Simulation summary

GdMnNiCu3 (001) surface [Amm2, orthorhombic] / r2SCAN meta-GGA / surface energy 1.52 J/m²
HgZn4Te5 [P21], (10-2) surface / r²SCAN+rVV10 / surface energy 0.36 J/m²
Ag3CdIn4 [I4/mmm, tetragonal] / r²SCAN+rVV10, from the Fermi surface / mean plasma frequency 8.98 eV
Ca4Sb2S [I-42d] / r²SCAN+rVV10 / largest acousto-optic figure of merit for longitudinal sound 25.93 10⁻¹⁵ s³/kg / largest Brillouin figure n⁷p²/ρv 1563 10⁻⁹ m² s/kg / change of the mean refractive index with pressure 19.19 10⁻³ per GPa / largest stress-optic coefficient 29.37 per TPa
GeO2 [Pbca, orthorhombic], temperature: 300 / Boltzmann equation in r²SCAN / mean lattice thermal conductivity at 300 K by the Boltzmann equation in r2SCAN 22.15 W/(m K) / lattice thermal conductivity in r2SCAN at 300 K in the worst direction 21.5 W/(m K) / ratio of the best direction's lattice thermal conductivity to the worst's at 300 K by the Boltzmann equation in r2SCAN 1.05 / mean width of the phonons, as a share of their frequency, at 300 K by the Boltzmann equation in r2SCAN 0.99 % / share of the lattice thermal conductivity that is tunnelling between modes at 300 K by the Boltzmann equation in r2SCAN 2.57 %; vs observed: GeO2 (P42/mnm): thermal conductivity 52.9 W/(m K) (film, 1100 nm, along c, 300 K, time-domain thermoreflectance)
VCrB2 [Amm2, orthorhombic], spin-orbit: if heavy / r2SCAN meta-GGA / resistivity at 300 K of a square wire 8 nm wide in r2SCAN, with any correction for spin-orbit coupling 21.2 μΩ cm
tetragonal PbTiO3 [P4mm, tetragonal] / HSEsol / theoretical least direct gap 3.92 eV / density 7.95 g/cm³; vs observed: density 7.9 g/cm³ (single crystal)
RbSrTiNbO6 [Cm] / perturbation theory for phonon-assisted absorption (PBEsol, moved to r²SCAN's band edges) / phonon-assisted absorption coefficient 0.2 eV above the gap at 300 K 44.7 per cm / phonon-assisted absorption coefficient 0.2 eV above the gap at 10 K 16.2 per cm
orthorhombic GeS [Pnma, orthorhombic] / r²SCAN+D4 / shear modulus 23 GPa / Young's modulus 54 GPa
AuAlSnTe4 [C2, monoclinic] / perturbation theory (r²SCAN) / electronic permittivity, as AMSET was given it 9.0
CsNbWTe4 [Pbcm, orthorhombic] / HSE06 hybrid DFT / theoretical band gap 1.25 eV
Co4Al2O9 [P-3c1, trigonal], temperature: 300 / Boltzmann equation in r²SCAN / mean lattice thermal conductivity at 300 K by the Boltzmann equation in r2SCAN 43.66 W/(m K) / lattice thermal conductivity in r2SCAN at 300 K in the worst direction 40.2 W/(m K) / ratio of the best direction's lattice thermal conductivity to the worst's at 300 K by the Boltzmann equation in r2SCAN 1.13 / mean width of the phonons, as a share of their frequency, at 300 K by the Boltzmann equation in r2SCAN 0.40 % / share of the lattice thermal conductivity that is tunnelling between modes at 300 K by the Boltzmann equation in r2SCAN 0.97 %
RbMn4O8 [P2/m, monoclinic] / r2SCAN meta-GGA / volume 10.9 Å³ per atom
Ca4CoHf5Ti5TaO28 [P1, triclinic] / r²SCAN+rVV10 (remark: the magnetic order is undecided) / largest atomic moment 2.76 μB / magnetisation 0.09 T / lead of parallel spins over the best other order 0.0 meV per magnetic atom
Bi2HfO4S [P4/mmm, tetragonal] / r²SCAN+rVV10, averaged at 300 K / mean hole mass 0.61 mₑ
BaSr2UO6 [Pc, monoclinic] / HSE06 hybrid DFT / theoretical least direct gap 4.28 eV / density 6.43 g/cm³ / energy above competing phases 18 meV/atom
NiPt3Zn2H2 [P-3m1, trigonal] / r2SCAN meta-GGA / density 14.39 g/cm³ / energy above competing phases 165 meV/atom / cohesive energy 3.83 eV/atom / states at Fermi level 0.36 per eV per atom
AgInSnSe4 [I-4], bands: hse06, direction: fastest, kelvin: 300, field: 100, length: 50 / ensemble Monte Carlo (on r²SCAN's valleys corrected by HSE06) / maximum drift velocity of electrons 1.20 10⁷ cm/s / field at which electrons reach 90% of their maximum velocity 19 kV/cm / field at the electrons' peak velocity 25 kV/cm / fall of the electrons' velocity between the field of its maximum and twice that field 28 % / drift velocity of electrons at 100 kV/cm 0.59 10⁷ cm/s / mean energy of electrons at 100 kV/cm 0.516 eV
rutile HfO2, temperature: 300, grain: 20 / HSE06 hybrid DFT / lattice thermal conductivity in its best direction at 300 K by the Boltzmann equation in HSE06 36.38 W/(m K) / mean lattice thermal conductivity with one isotope of each element at 300 K by the Boltzmann equation in HSE06 27.93 W/(m K) / share of the heat-carrying phonons' scattering that is by four-phonon collisions at 300 K by the Boltzmann equation in HSE06 5.0 % / free path beyond which half of the heat is carried at 300 K by the Boltzmann equation in HSE06 59.0 nm / lattice thermal conductivity along a at 300 K by the Boltzmann equation in HSE06 23.45 W/(m K) / lattice thermal conductivity along b at 300 K by the Boltzmann equation in HSE06 23.45 W/(m K); vs observed: HfO2 (phase not stated): thermal conductivity 1.14 W/(m K) (298 to 698 K)
NbTeSe4 [P2_1/c, monoclinic], wavelength: 633, thickness: 10 / r²SCAN, from the optical spectrum / plasma energy of the free electrons 4.00 eV
Sc2ZrS5 [C2/m, monoclinic] / r²SCAN, quasi-harmonic to first order / mean linear thermal expansion at 300 K by r2SCAN 10.5 10⁻⁶/K / mean linear thermal expansion from 300 to 1000 K by r2SCAN 11.2 10⁻⁶/K / mean Grüneisen parameter at 300 K by r2SCAN 0.85 / thermal pressure coefficient at 300 K by r2SCAN 1.40 MPa/K
Hf2IrAl3 [P2_1/m, monoclinic] / r2SCAN meta-GGA / magnetic moment 0.00 μB per atom
Ba3Al7Si16 [P-43n], (211) surface / r2SCAN meta-GGA / surface energy 0.88 J/m²
MnPtGe [F-43m, cubic] / r2SCAN meta-GGA / magnetic moment 1.23 μB per atom; vs observed: MnPtGe (P-62c): saturation moment per atom 1.1 μB (powder, 1.8 K, SQUID magnetometry)